Q: What does r²SCAN+U give for LiNiO2 (Pmmn)?
A: The calculated least direct gap is 1.01 eV.
As measured, LiNiO2 (R-3m) has a band gap of 0.4 eV (powder).

Task: estimate the HSE06 result for Ca2TiO4 (Fd-3m).
Answer: calculated least direct gap 5.87 eV, density 3.40 g/cm³ and energy above competing phases 105 meV/atom